Computed values

compound & symmetry & case & functional & remark & result & experiment \\
\hline
MgHgTe$_2$ & Amm2, orthorhombic & - & optB86b-vdW & - & reciprocal of the direction-averaged inverse hole effective mass 0.121 m_e & - \\
KFeAlH6 & P312 & - & HSE06 & - & calculated VBM–CBM gap 3.55 eV & - \\
Zr3HfSb2As2 & P-6m2 & - & SevenNet-0 (machine-learned potential) & - & lowest zone-center optical phonon frequency (negative if imaginary) 30.88 cm^-1 & - \\
Ta$_2$TiSi$_3$C$_6$ & P3m1, trigonal & (11-20) in-plane biaxial strain of +1% & PBEsol & - & V/N 12.1 A^3/atom & - \\
In2GaAlP4 & P3m1 & - & GFN1-xTB (tight binding) & - & V/N 23.9 A^3/atom & - \\
CdTiN$_2$ & P3m1, trigonal & fixed ZnTiN$_2$ cell & TASK & - & reciprocal of the direction-averaged inverse hole effective mass 0.419 m_e & - \\
LiMgSc$_8$Au$_2$Zn$_4$ & P2/m, monoclinic & - & r2SCAN & - & V/N 19.5 A^3/atom & - \\
gamma-MnO$_2$ & C2/m, monoclinic & - & r2SCAN & not the ground state & incompressibility 179 GPa & MnO2 (pyrolusite, P42/mnm): bulk modulus = 260 GPa (isothermal) \\
Ca4Ir2Co2AlGa & C2 & - & PBEsol & - & density 6.513 g/cm3; mean nearest-neighbour distance 2.645 angstrom; unit cell dimension a 9.902 angstrom; lattice constant b 5.270 angstrom; cell length c 8.139 angstrom; conventional-cell β 114.3 degrees & - \\
Ge2TeS3 & C2 & +1% uniaxial strain along [010] & TASK & - & calculated lowest direct bandgap 2.616 eV & - \\
Ge$_2$SeTe & - & two-dimensional crystal, biaxially strained in plane by +1.5% & vdW-DF-cx & doubtful & CBM depth below vacuum 3.68 eV & - \\
CuP$_2$CrSe$_6$ & C2, monoclinic & - & r2SCAN & - & magnetic moment 0.30 Bohr magnetons per atom & - \\
CoPSe & P21/c & +1.2% biaxial strain in the (100) plane & PET-OMat-S (machine-learned potential) & - & V/N 15.3 A^3/atom & - \\
Al8P5Sb3 & Amm2 & - & HSE06 & doubtful & CBM effective mass 0.34 m_e & - \\
W2CoNi2Si4 & P3m1 & - & sX-LDA & - & calculated VBM–CBM gap 0.00 eV & - \\
NaCrSe$_2$ & P-3m1, trigonal & pressurized to 3 GPa & r²SCAN+SOC & - & largest local spin magnetic moment μ$_{spin}$ 3.098 Bohr magnetons; largest absolute orbital contribution to an atom's magnetic moment 0.005 Bohr magnetons & NaCrSe2 (R-3m) at ambient pressure: ordered moment = 2.36 μB (for Cr, powder neutron diffraction) \\
RaPdCl$_6$ & R-3m, rhombohedral & - & PBEsol & - & reciprocal of the direction-averaged inverse hole effective mass 1.492 m_e; polycrystalline shear modulus in the Voigt-Reuss-Hill approximation 10.77 GPa; polycrystalline Young's modulus (Hill) 28.28 GPa; second-order elastic constant C$_{11}$ 30.92 GPa; second-order elastic constant C$_{12}$ 16.82 GPa & - \\
LuGa$_3$ & I4/mmm, tetragonal & - & PBEsol & - & ΔE$_f$ -0.46 eV per atom & LuGa3 (Pm-3m): formation enthalpy = -209 kJ/mol (high-temperature direct synthesis calorimetry) \\
Pd$_3$In$_2$ & P-3m1, trigonal & - & PBEsol & - & lowest zone-center optical phonon frequency (negative if imaginary) 79.79 cm^-1 & - \\
CSe2 & P42/mnm & at 4.5 GPa & HSE06 & - & calculated VBM–CBM gap 1.68 eV & - \\
SrCaNi$_4$F$_{12}$ & C2/m, monoclinic & (001) in-plane biaxial strain of +2% & B1WC & - & largest local spin magnetic moment μ$_{spin}$ 1.756 Bohr magnetons & - \\
GeSb$_4$Se$_7$ & P-3m1, trigonal & uniaxial strain ∥ [1-100]: +1.5%, transverse dimensions constant & r²SCAN+rVV10 & - & mean nearest-neighbour distance 2.815 angstrom; minimum first-shell coordination distance d$_{min}$ of Se 2.789 angstrom; largest Se–ligand distance in the first coordination shell 3.008 angstrom & - \\
La$_2$NiO$_4$ & Cmce, orthorhombic & - & HSE06 & - & largest local spin magnetic moment μ$_{spin}$ 1.719 Bohr magnetons & ordered moment = 1.7 μB (for Ni, roughly, by neutron diffraction) \\
Ag8InSn2 & C2/m & - & LDA & - & ΔE$_f$ -0.01 eV per atom & - \\